According to r2SCAN, NaBaSb (P-62m) has a B0 of 28 GPa.
According to r2SCAN, Sr3Nb2O7 (Cmcm) has a B0 of 155 GPa.
At the r2SCAN level, Cu2ZnSiSe4 (Pmn21) shows a B0 of 71 GPa.
At the r2SCAN level, CuMo2N3 (P-6m2) shows a B0 of 283 GPa.
According to r2SCAN, Hf6Zn6N (Fd-3m) has a B0 of 124 GPa.
At the r2SCAN+rVV10 level, PbSnTe2 (P4/mmm) shows a B0 of 46 GPa.
According to r2SCAN+U, Ac3FeAl2O9 (C2/m) has a B0 of 196 GPa.
At the r2SCAN level, Bi10Cu11Sb2S23 (Pm) shows a B0 of 48 GPa.
At the r2SCAN level, NaLiGd2Mg2Si2O8F4 (I41/acd) shows a B0 of 119 GPa.
According to r2SCAN, Nb2ReRuAu2 (P4mm) has a B0 of 200 GPa.
At the r2SCAN+D4 level, Pt5Te6 (R-3m) shows a B0 of 61 GPa.
At the r2SCAN+U level, Ca12Cr11TaO48 (C222) shows a B0 of 79 GPa.
At the r2SCAN level, Mg2HgF6 (P42/mnm) shows a B0 of 95 GPa.
At the r2SCAN level, HfTi4N6 (Cmcm) shows a B0 of 267 GPa.
According to r2SCAN, Mg3Ga8Al2Sn3P16 (Pmn21) has a B0 of 77 GPa.
According to r2SCAN, Ba6Mg2MnSnMo2O18 (Immm) has a B0 of 138 GPa.
According to PBEsol, Hf2Ru (P-3m1) has a B0 of 165 GPa.
At the r2SCAN level, LaBiAl2O6 (Cmc21) shows a B0 of 167 GPa.
According to r2SCAN, Mg3Be12Al2N12 (P-31m) has a B0 of 212 GPa.
As measured, BP (F-43m) has a bulk modulus of 174 GPa (zinc blende, powder, 300 K, XRD in diamond anvil cell). At the r2SCAN+rVV10 level, zinc-blende BP (F-43m) shows a B0 of 171 GPa.
According to r2SCAN, Mg3Pt17Ga4 (P422) has a B0 of 213 GPa.
At the r2SCAN level, Cr3Sn4Sb3O20 (Cmm2) shows a B0 of 216 GPa.
At the r2SCAN+U+rVV10 level, Ba4Cu3O6(O2) (Cmcm) shows a B0 of 88 GPa.
According to r2SCAN, PbYO (P4/nmm) has a B0 of 73 GPa.